First-principles data

- tetragonal ZnCuAgGeTe4 (I-4, tetragonal), +1% isotropic strain within the (001) plane: r²SCAN cell volume per atom 29.1 Å³/atom
- orthorhombic ZnPt (Pmmn, orthorhombic): SCAN+rVV10 cell volume per atom 14.0 Å³/atom [lab value: ZnPt (P4/mmm): volume = 14.40 Å³/atom (diffraction)]
- tetragonal Pt2TbSi2 (I4/mmm, tetragonal): GGA-PBEsol cell volume per atom 16.8 Å³/atom
- rhombohedral Ni3IrTi4 (R-3m, rhombohedral), +1.6% isotropic strain within the (0001) plane: PET-OMat-S (machine-learned potential) strain energy per atom 5.310 meV/atom, average in-plane normal stress (+ tensile, − compressive) 3.799 GPa
- orthorhombic ZrCu2CaS4 (I222, orthorhombic), at 3 gigapascals: GGA-PBEsol optical reflectivity at a wavelength of 589 nm 33.88 %, n at 589 nm 3.416, imaginary refractive index (589 nm) 1.080, n at 193 nm 1.569, imaginary refractive index (193 nm) 1.828
- tetragonal Cu2RbCsF6 (I422, tetragonal), at 4 gigapascals: PBEsol+DMFT largest persistent d-electron local moment in the paramagnet 0.959 Bohr magnetons, maximum instantaneous local moment of a d shell 0.981 Bohr magnetons
- monoclinic CoPt3Ge4 (Pm, monoclinic): PET-OMat-S (machine-learned potential) lowest zone-centre optic mode frequency (negative when imaginary) 59.36 cm⁻¹
- Hf2RuPdAs2 (I-42d): GGA-PBEsol cell volume per atom 18.3 Å³/atom
- tetragonal Al2ScLaO6 (P4/mmm, tetragonal), [100]–[001] shear strain: +0.75%: r²SCAN hole effective mass (harmonic mean over directions) 0.788 m0, strain energy per atom 0.260 meV/atom, σ_shear 1.082 GPa
- tetragonal PtCo2Fe (P4/mmm, tetragonal): MACE-MPA-0 (machine-learned potential) polycrystalline shear modulus in the Voigt-Reuss-Hill approximation 94.22 GPa, VRH Young's modulus 244.6 GPa, C11 274.4 GPa, C12 161.4 GPa, C13 160.8 GPa, C33 304.1 GPa
- Rb2PdPtO4 (Amm2), +2.4% biaxial strain in the (100) plane: GGA-PBEsol calculated band gap E_g 0.00 eV
- rhombohedral LuMg2SbO6 (R3, rhombohedral), lattice fixed to that of Mg2ScSbO6: r²SCAN average nearest-neighbour interatomic distance 1.993 Å, average nearest-neighbor distance at the 6-coordinate Lu site 2.202 Å
- Sb2STe2 (Cm), at 1.5 GPa: r2SCAN+D3(BJ) cell volume per atom 28.4 Å³/atom
- monoclinic Ir4Co4RhTi3 (P2/m, monoclinic): PET-OMat-S (machine-learned potential) formation energy -0.52 eV atom⁻¹
- AuCu4In (Cmmm): r²SCAN cell volume per atom 14.0 Å³/atom
- Cr2Se2ClI (Pmm2), +3% biaxial strain in the (001) plane, other dimensions held: HSE net magnetic moment μ 1.00 μB/atom